Calculated properties

When ordered In0.5Ga0.5P in P3m1, no. 156 is calculated with PW91, the atomic volume is 23.7 Å3/atom. When YTe in P-6m2 is calculated with GGA-PBEsol (remark: without LO-TO splitting), the top zone-centre optical mode is 183 cm⁻¹. We ran r²SCAN on cubic cesium silver antimony chloride and found that its CBM effective mass is 0.36 m_e. We ran mBJ on ZnCaO2 in I4_1/amd, no. 141 (remark: doubtful) and found that its hole effective mass m_h* harmonically averaged over directions is 1.862 m_e. We ran HSE06 on wurtzite SiGe in P63mc (+2.4% biaxial strain in the (0001) plane) and found that its calculated energy gap is 0.68 eV. Experimentally, Si0.5Ge0.5 (alloy, amorphous) has an optical gap of 1.43 eV (film, hydrogenated a-Si,Ge:H, about 50 at.% Ge, magnetron sputtered, Tauc plot). We ran LDA on Sc3LaP4 in Pm-3m, no. 221 and found that its calculated energy gap is 0.00 eV. We ran GGA-PBE on quicklime (CaO) (biaxial ε_∥ = +2.4%, (001) plane) and found that its hole effective mass m_h* harmonically averaged over directions is 0.879 m_e, its E_strained − E_unstrained is 10.09 meV/atom and its average in-plane stress (tensile positive) is 4.602 GPa. We ran GGA-PBEsol on hafnium diboride (HfB2) in P6/mmm, no. 191 (using the AlB2 cell parameters) and found that its electronic DOS in a window of about ±0.2 eV centered on the Fermi energy is 0.088 states/eV per atom, its Drude ħω_p (rms average over x, y and z) is 5.022 eV, its basal-plane Drude plasma energy ħω_p is 5.132 eV, its c-axis Drude plasma frequency is 4.795 eV, its direction-averaged resistivity scaling figure of merit (ρ_0λ) is 20.70 10⁻¹⁶ Ω m² and its in-plane ρ_0 × λ (⊥ c) is 19.70 10⁻¹⁶ Ω m². When PtCuAl2 in P4/mmm is calculated with GGA-PBEsol, the lattice constant a is 4.076 Å, the lattice constant c is 3.288 Å, the density ρ is 9.499 g/cm3 and the average nearest-neighbor distance ⟨d_NN⟩ is 2.619 Å. We ran GFN1-xTB (tight binding) on copper (Cu) (at 4.5 GPa) and found that its atomic volume is 13.2 Å3/atom. Measurements on Cu (Fm-3m) at ambient pressure find a volume of 11.83 Å³/atom (diffraction). When AlCu2Ru in Fm-3m, no. 225 is calculated with r²SCAN, the ΔE_f is -0.04 eV atom⁻¹. We ran GW (G₀W₀@LDA) on aluminum antimonide (AlSb) (biaxial ε_∥ = +1.5%, (001) plane) and found that its calculated lowest direct bandgap is 1.845 eV. Experiment gives AlSb (F-43m) a smallest direct gap of 2.22 eV (single crystal, 300 K, p-type, electroreflectance).